compound & space group & case & theory & volume [Å³ per atom] & expt. \\
\hline
ordered Hf$_{0.5}$Ti$_{0.5}$O$_{2}$ & #12 & - & PET-OMat-S (machine-learned potential) & 13.0 & - \\
SnZn$_{3}$Te$_{4}$ & #123 & at a pressure of 4 GPa & MACE-MPA-0 (machine-learned potential) & 24.4 & - \\
LuCu$_{2}$Si$_{2}$ & #139 & - & PET-MAD-S 1.6 (machine-learned potential) & 15.0 & - \\
ZnOsAs2 & R3m & - & MACE-MPA-0 (machine-learned potential) & 22.8 & - \\
Pb4Bi2O9 & P-3m1 & - & MACE-MPA-0 (machine-learned potential) & 17.1 & - \\
TiWO$_{5}$ & #31 & at a pressure of 10 GPa & PET-MAD-S 1.6 (machine-learned potential) & 12.4 & - \\
WS$_{3}$ & #221 & (111) biaxial strain, ε = +1.2% & PET-OMAD-S (machine-learned potential) & 25.2 & - \\
GeV$_{3}$C$_{3}$Sn & #156 & - & rVV10 & 15.2 & - \\
α-CsPbI$_{3}$ & #221 & at a pressure of 2 GPa & PBEsol & 44.9 & CsPbI3 (Pnma) at ambient pressure: volume 47.46 Å³/atom (295 K, diffraction) \\
SnSi2Ge3 & Cc & - & GFN1-xTB (tight binding) & 24.4 & - \\
ordered Ge$_{0.5}$Si$_{0.5}$C & #187 & +0.5% uniaxial deformation along [0001] & PBEsol+D3(BJ)-ATM & 14.0 & - \\
ordered Al$_{0.5}$Ga$_{0.5}$P & #115 & -2.25% uniaxial deformation along [110] & LDA & 19.9 & - \\
ZrTi$_{2}$N$_{3}$ & #139 & - & PBE & 10.6 & - \\
PtCu$_{5}$ & #164 & - & PBEsol & 12.2 & - \\
ordered Sr$_{0.5}$Ca$_{0.5}$Co$_{2}$As$_{2}$ & #12 & - & PBE & 17.8 & - \\
Mn$_{3}$CuV$_{2}$O$_{9}$ & #158 & - & PBE+U & 11.2 & - \\
Ta$_{2}$TiVC$_{4}$ & #47 & (010) biaxial strain, ε = -1.6% & PET-OMat-S (machine-learned potential) & 10.3 & - \\
AlInGa2S6 & R3 & +3% uniaxial strain along [11-20] & LDA & 18.5 & - \\
cubic HgTe & #216 & - & WC & 34.9 & volume 33.50 Å³/atom (diffraction) \\
3R-AgInO$_{2}$ & - & (0001) biaxial strain, ε = +1% & PBEsol & 14.8 & unstrained AgInO2 (R-3m): volume 14.63 Å³/atom (diffraction) \\
CdNiO$_{2}$ & #156 & - & r²SCAN & 13.6 & - \\
PbSnCl$_{6}$ & #51 & - & rVV10 & 29.0 & - \\
CoAgCu & #44 & at a pressure of 6 GPa & PET-OMat-S (machine-learned potential) & 13.1 & - \\
ordered InAl$_{0.5}$Ga$_{0.5}$O$_{3}$ & #8 & (001) biaxial strain, ε = +0.75% & MACE-MPA-0 (machine-learned potential) & 12.7 & - \\
NbPO5 & P4/nmm & -3% biaxial strain in the (001) plane & PBE & 12.4 & unstrained NbPO5 (P4/n): volume 11.97 Å³/atom (298 K, diffraction) \\
LiBeP & #129 & - & PET-OMat-S (machine-learned potential) & 13.0 & volume 13.15 Å³/atom (diffraction) \\
maldonite (Au$_{2}$Bi) & - & at a pressure of 0.5 GPa & rVV10 & 22.4 & Au2Bi (Fd-3m) at ambient pressure: volume 20.87 Å³/atom (diffraction) \\
CoSe & #194 & -3.6% uniaxial deformation along [0001] & r²SCAN & 14.2 & unstrained CoSe (P63/mmc): volume 15.12 Å³/atom (diffraction) \\
Co$_{3}$Ag$_{3}$Sn$_{2}$ & #25 & - & PBE & 16.4 & - \\
Pb$_{2}$NbTiO$_{6}$ & #123 & - & SevenNet-0 (machine-learned potential) & 13.3 & - \\
GeSiCSn & #25 & at a pressure of 16 GPa & PBEsol & 15.7 & - \\
TiCo$_{2}$Pd & #99 & - & MACE-MPA-0 (machine-learned potential) & 13.3 & - \\